Simulation summary

Task: estimate the PBE result for As$_{6}$B$_{5}$Ga [Cm].
Answer: E$_{form}$ 0.06 eV/atom

Q: What does PBEsol give for Hf substituting for Ta in TiTaAl2 [Cmmm] (1 in 9)?
A: The ΔE$_{sub}$ is -0.14 eV.

Task: estimate the EAM (force field) result for L12 Au$_{3}$Pt.
Answer: incompressibility 183 GPa

Task: estimate the TPSS result for AlGa$_{2}$Sb$_{3}$ [Imm2] (remark: doubtful: it includes the strain energy of another functional's geometry).
Answer: E$_{form}$ -0.13 eV/atom

Q: What does r2SCAN give for C$_{i}^{0}$ in carbon [Fd-3m] (supercell size: 54 atoms) (remark: doubtful)?
A: The largest atomic spin magnetic moment is 0.261 Bohr magnetons.

Q: What does PET-MAD-S 1.6 (machine-learned potential) give for the (0 0 1) AgLi surface [I4$_{1}$/amd] (6.0-Å-thick slab)?
A: The γ$_{surf}$ is 0.72 J/m^2.

Experimentally, ZnS (phase not stated) has an ionisation energy of 7.5 eV (photothreshold).
Q: What does PBE+rVV10L give for the (10-10) 6H-zinc sulfide surface (10.9-Å-thick slab)?
A: The valence band maximum below the vacuum level is 5.14 eV.

Q: What does PBE give for the (1 0 0) LaPd$_{2}$Si$_{2}$ surface [I4/mmm] (8.6-Å-thick slab)?
A: The electronic density of states near the Fermi level (within about 0.2 eV) is 0.647 states/eV per atom.

Q: What does PBEsol give for S$_{i}^{0}$ in CuRh$_{2}$S$_{4}$ [I4$_{1}$/amd] (supercell size: 28 atoms) (remark: doubtful)?
A: The electronic density of states near the Fermi level (within about 0.4 eV) is 0.435 states/eV per atom.

Task: estimate the optB88-vdW result for a sheet of HfNCl [Pmmn] (2 layers).
Answer: valence band maximum below the vacuum level 6.52 eV

Q: What does PBE give for Co$_{Ni}$ in nickel monoaluminide [R-3m] (substituted fraction x = 1/16)?
A: The a-axis length is 2.730 Å, the unit-cell parameter c is 11.70 Å, the mean dopant–neighbour distance over the 12 closest atoms is 2.613 Å and the ΔV$_{atom}$/V$_{atom}$ is -0.135 %.

Experiment gives HfN (Fm-3m) a volume of 11.53 Å³/atom (diffraction).
Task: estimate the PBEsol result for rock-salt HfN [Fm-3m].
Answer: volume per atom 11.4 Å^3/atom

Task: estimate the PBE result for a (10-11) film of LiNbO3 (about 9 Å thick, with S for the outermost O).
Answer: valence band maximum below the vacuum level 6.98 eV

Q: What does PBE give for the (11-20) surface of SnSi3 [P3m1] (12.2 Å film, hydrogen-capped)?
A: The slab thickness between the outermost non-H nuclei is 10.51 Å and the minimum pair distance r$_{min}$ (H atoms omitted) is 2.374 Å.

Q: What does vdW-DF-C09 give for Cl$_{S}$ (site 2 of 3) in ordered PtS$_{1.5}$Te$_{0.5}$ [P3m1] (substituted fraction x = 1/12)?
A: The electronic density of states near the Fermi level (within about 0.4 eV) is 0.290 states/eV per atom.

Q: What does r2SCAN give for Al$_{In}^{0}$ (site 1 of 3) in Al$_{3}$As$_{2}$In$_{3}$Sb$_{4}$ [P3m1] (supercell size: 48 atoms)?
A: The theoretical highest occupied to lowest unoccupied eigenvalue gap is 0.054 eV.

Task: estimate the RPBE result for the (0001) surface of Ni3Sn [P63/mmc] (8.4 Å film).
Answer: WF 4.57 eV

Q: What does LDA give for AlNZr$_{2}$ MAX phase?
A: The electronic density of states near the Fermi level (within about 0.4 eV) is 0.383 states/eV per atom.

Task: estimate the PBEsol result for B$_{Si}$ in ordered Si$_{0.5}$Ge$_{0.5}$ [P3m1] (substituted fraction x = 1/18) (remark: doubtful).
Answer: ΔE$_{sub}$ 0.64 eV

Q: What does PBE give for W$_{Ta}$ in tantalum pentoxide [Cmmm] (with 25% tungsten) (remark: doubtful)?
A: The total spin moment m$_{s}$ of the cell is 0.305 Bohr magnetons and the largest atomic spin magnetic moment is 0.208 Bohr magnetons.

Q: What does LDA give for a sheet of bismuth telluride [R-3m] (2 ML)?
A: The energy of cleavage is 0.30 J/m^2.

Q: What does PBEsol give for the (1 0 1) delta′-dititanium nitride surface [I4$_{1}$/amd] (11.2-Å-thick slab)?
A: The DOS(E$_{F}$) is 0.792 states/eV per atom.

Q: What does PBE give for the (11-20) surface of MgGeN2 [P3m1] (6.5 Å film)?
A: The γ$_{surf}$ is 1.06 J/m^2.

Task: estimate the LDA result for H$_{i}^{0}$ in CaCuF$_{4}$ [I4/mcm] (supercell size: 24 atoms).
Answer: total spin moment m$_{s}$ of the cell 3 Bohr magnetons and largest atomic spin magnetic moment 0.602 Bohr magnetons

Q: What does r2SCAN give for the (11-20) ordered In$_{0.5}$Ga$_{0.5}$Sb surface [P3m1] (6.8-Å-thick slab)?
A: The valence band maximum below the vacuum level is 5.12 eV.

Task: estimate the PBE result for Cd$_{In}$ in FH$_{2}$In [P4/mmm] (substituted fraction x = 1/8).
Answer: a-axis length 3.773 Å, unit-cell parameter c 4.350 Å, mean dopant–neighbour distance over the 4 closest atoms 1.908 Å and ΔV$_{atom}$/V$_{atom}$ -0.749 %

Q: What does HSE06 give for aluminum niobate [Cmmm]?
A: The theoretical smallest valence-to-conduction band gap at the same k-point is 2.869 eV.

Task: estimate the PBEsol result for the (1 0 1) Ni$_{2}$S$_{2}$Tl surface [I4/mmm] (10.7-Å-thick slab).
Answer: WF 4.87 eV

Task: estimate the PBE+D3(BJ) result for a sheet of HfS$_{5}$SeZr [Pm] (2 ML).
Answer: theoretical smallest valence-to-conduction band gap at the same k-point 0.870 eV

Task: estimate the rVV10 result for B$_{C}$ in tetragonal lanthanum dicarbide (substituted fraction x = 1/16) (remark: doubtful: it includes the strain energy of another functional's geometry).
Answer: ΔE$_{sub}$ 0.87 eV

Q: What does PBEsol give for a neutral Al interstitial in In2GaAl2P5 [Cm] (30-atom cell)?
A: The maximum atomic displacement in the host lattice is 0.199 Å.

Task: estimate the PBE result for Ge$_{3}$Si$_{2}$Sn [Imm2].
Answer: Hill shear modulus 45.43 GPa and aggregate Young's modulus Y (VRH) 110.1 GPa